Simulation summary

Formula; Symmetry; Case; expt.; Functional; Remark; Result
KAgPtF6; P312; biaxial ε∥ = +2%, (0001) plane; -; r²SCAN; -; "lattice constant a 6.130 Å; lattice constant c 4.822 Å; density 4.826 g/cm³; mean distance to the nearest neighbour 2.094 Å; shortest distance from K to its first shell of neighbours 2.663 Å; longest distance from K to its first shell of neighbours 2.663 Å"
SnH4; C2/c; -; a = 8.874, b = 4.547, c = 8.757 Å (5 K, neutron powder diffraction, on the paper's own axes); rev-vdW-DF2; -; "lattice constant a 8.885 Å; lattice constant b 4.533 Å; lattice constant c 8.796 Å; density 2.651 g/cm³; mean distance to the nearest neighbour 1.720 Å; β of the conventional cell 119.8 °"
In2SnGeGa2Se6; Amm2; biaxial ε∥ = +2.25%, (001) plane; -; r²SCAN; -; "lattice constant a 5.822 Å; lattice constant b 5.814 Å; lattice constant c 17.17 Å; density 5.910 g/cm³; mean distance to the nearest neighbour 2.778 Å; shortest distance from In to its first shell of neighbours 2.825 Å"
WC-type NbN; P-6m2; -; "a = 2.95, c = 2.772 Å (WC type, N-deficient, NbN0.80-NbN0.90); NbN (fcc, Fm-3m): density = 8.4 g/cm³ (298 K)"; r²SCAN; -; "lattice constant a 2.953 Å; lattice constant c 2.876 Å; density 8.174 g/cm³; mean distance to the nearest neighbour 2.230 Å; shortest distance from N to its first shell of neighbours 2.230 Å; longest distance from N to its first shell of neighbours 2.230 Å"
NbVNi6; P-6m2; -; -; PBEsol; -; "lattice constant a 5.006 Å; lattice constant c 4.185 Å; density 9.069 g/cm³; mean distance to the nearest neighbour 2.474 Å"
C10H6O6; C2/c; at 3 GPa; C10H6O6 (C2/c): a = 13.226, b = 6.747, c = 10.358 Å (296 K, X-ray diffraction, on the paper's own axes); HSE06+D3; -; "lattice constant a 12.41 Å; lattice constant b 6.379 Å; lattice constant c 9.853 Å; density 1.909 g/cm³; mean distance to the nearest neighbour 1.169 Å; shortest distance from H to its first shell of neighbours 1.014 Å"
PbHgTe2; C2/m; biaxial ε∥ = -0.8%, (010) plane; -; r²SCAN; -; "lattice constant a 7.601 Å; lattice constant b 13.74 Å; lattice constant c 7.611 Å; density 8.737 g/cm³; mean distance to the nearest neighbour 3.020 Å; shortest distance from Te to its first shell of neighbours 2.962 Å"
SiNH6F; R3m; -; -; HSE06+D3; -; "lattice constant a 4.542 Å; density 1.212 g/cm³; mean distance to the nearest neighbour 1.301 Å; longest distance from H to its first shell of neighbours 1.468 Å"
KPtO6I; P312; -; -; PBEsol; doubtful; "lattice constant a 5.195 Å; mean distance to the nearest neighbour 2.026 Å"
MgPb3S3Se; R3m; -; -; r²SCAN; -; "lattice constant a 4.104 Å; lattice constant c 41.12 Å; density 6.818 g/cm³; mean distance to the nearest neighbour 2.886 Å; shortest distance from S to its first shell of neighbours 2.728 Å; longest distance from S to its first shell of neighbours 2.994 Å"
Cu6Sn; R-3m; -; -; r²SCAN; -; "lattice constant a 4.162 Å; lattice constant c 18.22 Å; density 9.113 g/cm³; mean distance to the nearest neighbour 2.461 Å"
A15 Nb3Au; -; biaxial ε∥ = -1.5%, (111) plane; unstrained Nb3Au (A15, Pm-3n): a = 5.21 Å; r²SCAN; -; "lattice constant a 5.199 Å; density 11.25 g/cm³; mean distance to the nearest neighbour 2.673 Å; shortest distance from Nb to its first shell of neighbours 2.600 Å; longest distance from Nb to its first shell of neighbours 3.261 Å; strain normal to the (111) plane 2.071 %"
Ba2N; R-3m; -; a = 4.029, c = 22.425 Å (293 K); rev-vdW-DF2; -; "lattice constant a 3.963 Å; lattice constant c 22.39 Å; density 4.722 g/cm³; mean distance to the nearest neighbour 2.732 Å"
Y2Pt; Pnma; -; -; r²SCAN; -; "lattice constant a 7.153 Å; lattice constant b 4.790 Å; lattice constant c 8.821 Å; density 8.194 g/cm³; mean distance to the nearest neighbour 2.838 Å"
ZrAuIn; F-43m; -; -; r²SCAN; -; "lattice constant a 6.470 Å; density 9.884 g/cm³; mean distance to the nearest neighbour 2.802 Å"
C10H12N2O4; P-1; -; a = 4.954, b = 6.419, c = 8.418 Å (single crystal, 294 K, single-crystal X-ray diffraction, on the paper's own axes); HSE06+D3; -; "lattice constant a 4.898 Å; lattice constant b 6.295 Å; lattice constant c 8.137 Å; density 1.526 g/cm³; mean distance to the nearest neighbour 1.132 Å"
Co2Cu4Al; C2/m; biaxial ε∥ = -1%, (001) plane; -; PBEsol; -; "lattice constant a 10.39 Å; lattice constant b 2.563 Å; lattice constant c 6.227 Å; density 8.460 g/cm³; mean distance to the nearest neighbour 2.428 Å; shortest distance from Co to its first shell of neighbours 2.369 Å"
Ge6Se5Te; C2/m; -1.5% strain applied along the [100] axis; -; r²SCAN; -; "lattice constant a 13.10 Å; lattice constant b 4.055 Å; lattice constant c 11.54 Å; density 5.687 g/cm³; mean distance to the nearest neighbour 2.658 Å; shortest distance from Se to its first shell of neighbours 2.561 Å"
In2AlGaSe4; P1; +0.8% biaxial strain in the (010) plane; -; PBEsol; -; "lattice constant a 6.216 Å; lattice constant b 6.277 Å; lattice constant c 6.897 Å; density 5.118 g/cm³; mean distance to the nearest neighbour 2.573 Å; shortest distance from Al to its first shell of neighbours 2.409 Å"
C12H8N2Te4; P-1; biaxial ε∥ = +2%, (001) plane; -; r2SCAN+D3(BJ); -; "lattice constant a 3.531 Å; lattice constant b 9.551 Å; lattice constant c 10.43 Å; density 3.333 g/cm³; mean distance to the nearest neighbour 1.344 Å; shortest distance from Te to its first shell of neighbours 1.702 Å"
C14H14Cl2N2O4Pt; C2/c; at 4.5 GPa; C14H14Cl2N2O4Pt (C2/c): a = 13.056, b = 8.203, c = 15.312 Å (single crystal, 150 K, single-crystal X-ray diffraction, on the paper's own axes); HSE06+D3; -; "lattice constant a 12.92 Å; lattice constant b 7.916 Å; lattice constant c 13.12 Å; density 2.689 g/cm³; mean distance to the nearest neighbour 1.227 Å; shortest distance from N to its first shell of neighbours 1.336 Å"
Hf2Zn3Al3; Pmmm; -; -; r²SCAN; -; "lattice constant a 4.021 Å; lattice constant b 4.031 Å; lattice constant c 7.994 Å; density 8.126 g/cm³; mean distance to the nearest neighbour 2.826 Å; shortest distance from Al to its first shell of neighbours 2.827 Å"
Ti3Si4C7; R3m; -; -; r²SCAN; -; "lattice constant a 3.165 Å; lattice constant c 55.66 Å; density 3.507 g/cm³; mean distance to the nearest neighbour 1.927 Å"
W4Se5Te3; P3m1; -; -; r2SCAN+D3(BJ); -; "lattice constant a 3.385 Å; lattice constant c 26.95 Å; density 9.396 g/cm³; mean distance to the nearest neighbour 2.583 Å"